According to r2SCAN, TaP2 (space group P-1) has a bulk modulus of 172 GPa.
According to PBEsol, fluorite CeO2 (under biaxial strain of +2% in the (001) plane) has a volume of 13 Å³/atom. In experiments on unstrained CeO2 (Fm-3m), the volume is 13.19 Å³/atom (295 K, diffraction).
According to PBEsol, IrRh5Ni3 (space group P31m) has a formation energy of 0.0 eV/atom.
According to PBEsol, Ag2ScBSe4 (space group I-4) has a lowest optical phonon at the zone centre (negative if imaginary) of 21.60 cm⁻¹.